C4H9N7 (P21/m): theory against experiment

### Volume
| source | value | notes |
|---|---|---|
| rVV10 | 8.889 Å³/atom | calculated |
| HSE06+D3(BJ) | 9.16 Å³/atom | calculated |
| r2SCAN+rVV10 | 8.68 Å³/atom | calculated |
| r2SCAN+D3(BJ) | 8.809 Å³/atom | calculated |
| lab | 9.42 Å³/atom | 273 K, diffraction |